| Crystal | Symmetry | Case | Functional | Remark | Result | experiment |
|---|---|---|---|---|---|---|
| trigonal SnNiAuIn | P3m1, #156 | (11-20) face, 6.2 Å film | PBE | doubtful: it includes the strain energy of another functional's geometry | surface energy 0.81 J/m² | - |
| ZrSi2-type HfSi2 | - | - | PBE+rVV10L | - | density of states within about 0.4 eV of the Fermi level 0.247 states/eV per atom | - |
| Au2Pd | - | (001) slab, about 12 Å thick, with Cu for the outermost Au | PBE | - | density of states within about 0.2 eV of the Fermi level 0.397 states/eV per atom | - |
| HfSeTe | P-3m1 | sheet, 2 layers | PBE+D3(BJ) | - | work function 4.75 eV | - |
| W4BO | I-4m2 | (100) surface, 6.5 Å film | LDA | - | density of states within about 0.2 eV of the Fermi level 0.464 states/eV per atom | - |
| trigonal PtSnSSe3 | P3m1, #156 | As atom occupying a Se lattice site (As_Se) (site 1 of 3), 1 in 12 | r2SCAN+D3(BJ)-ATM | - | density of states within about 0.4 eV of the Fermi level 0.202 states/eV per atom | - |
| YPb3 | Pm-3m | (111) surface, 8.5 Å film | r²SCAN | doubtful | density of states within about 0.2 eV of the Fermi level 0.358 states/eV per atom | - |
| tetragonal SrHfO3 | I4/mcm | Bi substituting for Sr, 1 in 8 | PBEsol | doubtful: it includes the strain energy of another functional's geometry | substitution energy 6.29 eV | - |
| orthorhombic ordered Sn0.25Si0.75O2 | Cmmm, #65 | neutral Si vacancy defect (Vac_Si) (site 1 of 2), 24-atom cell | LDA | doubtful: the moment doesn't fit the electron count, so bands are partly filled on this k-mesh | net spin moment of the cell 3.673 μB; largest spin moment on one atom 0.537 μB | - |
| BaSr3F8 | C2/m | - | PBEsol | - | lattice constant a 13.75 Å; lattice constant b 4.145 Å; lattice constant c 7.197 Å; β of the conventional cell 99.85 ° | - |
| AlAs | - | - | PW91 | - | volume 23.5 Å³ per atom | volume = 22.67 Å³/atom (diffraction) |
| MoTe2 | - | Sb atom occupying a Te lattice site (Sb_Te) in a sheet, 4.17% Sb | PW91 | doubtful | work function 4.91 eV | - |
| orthorhombic ordered Sn0.5Ge0.5N | Ima2, #46 | (010) face, 11.7 Å film | PBE | - | surface energy 0.97 J/m² | - |
| tetragonal ZrOS | P4/nmm, #129 | neutral S vacancy defect (Vac_S), 48-atom cell, from the pure elements | PBE | - | defect formation energy 2.76 eV | - |
| rhombohedral Al2CS | R3m, #160 | As atom occupying a C lattice site (As_C), under -2% of biaxial strain in the (0001) plane (on the ordered crystal's own axes), 1 in 7 | LDA | doubtful | net spin moment of the cell 0.003 μB; largest spin moment on one atom 0.000 μB | - |
| WSSe | P-3m1 | - | optB88-vdW | - | hole mass (harmonic mean over directions) 0.735 m_e | - |